DFT results

Within GGA-PBEsol, LaAgGa2Al (I-4m2, no. 119) is found to have a lowest ω_opt(Γ) (< 0 if imaginary) of 66.96 cm^-1, a basal-plane ρe-ph at 300 K of 14.93 μΩ cm, a ρph(300 K) along c of 32.02 μΩ cm, an electron-phonon mass enhancement parameter λ of 0.260 and an electron mean free path (EMFP) at 300 K of 14.32 nm.

Lu2OSeF2 (R-3m, no. 166) was studied in r²SCAN, where its lowest ω_opt(Γ) (< 0 if imaginary) equals 53.80 cm^-1, its mean electronic dielectric constant ε∞ equals 4.629, its static refractive index n(0) averaged over directions equals 2.151 and its Δn (ne − no) equals -0.068.

Within HISS, LiSi2Sb3 (Imm2) is found to have a lowest ω_opt(Γ) (< 0 if imaginary) of 27.07 cm^-1.

alpha-SnS (Pnma, no. 62) (+2% uniaxial strain along [001]) was studied in GGA-PBEsol (remark: doubtful: it relaxed to a cell whose proportions differ from the given one's by over 8%), where its lowest ω_opt(Γ) (< 0 if imaginary) equals 39.23 cm^-1, its average lattice thermal conductivity at 300 K equals 2.037 W/(m·K) and its average lattice thermal conductivity of the isotopically pure crystal at 300 K equals 2.077 W/(m·K). In experiments on unstrained SnS (Pnma), the thermal conductivity is 1.23 W/(m K) (polycrystal, 295 K, less the electrons' part, laser flash).

high-pressure clinoenstatite (MgSiO3) (at 4 GPa) was studied in PET-MAD-S 1.6 (machine-learned potential), where its lowest ω_opt(Γ) (< 0 if imaginary) equals 171.2 cm^-1.

Within EAM (force field), Ti4Ag (I4/mmm) is found to have a lowest ω_opt(Γ) (< 0 if imaginary) of 82.58 cm^-1.

Ru2W2CN (I-4m2, no. 119) was studied in SevenNet-l3i5 (machine-learned potential), where its lowest ω_opt(Γ) (< 0 if imaginary) equals -301.1 cm^-1.

PtCo2Pd (P4mm, no. 99) was studied in GGA-PBEsol, where its lowest ω_opt(Γ) (< 0 if imaginary) equals 103.9 cm^-1.

Within HSE, Z-phase TaCrN is found to have a lowest ω_opt(Γ) (< 0 if imaginary) of 113.9 cm^-1.

Within HSE, Ca2ScAuO6 (Fm-3m, no. 225) is found to have a lowest ω_opt(Γ) (< 0 if imaginary) of -226.3 cm^-1.

Within GGA-PBEsol, Hf2InN (R3m, no. 160) is found to have a lowest ω_opt(Γ) (< 0 if imaginary) of 78.79 cm^-1.

BaCaHgF6 (Imm2, no. 44) was studied in SevenNet-l3i5 (machine-learned potential), where its lowest ω_opt(Γ) (< 0 if imaginary) equals 69.80 cm^-1.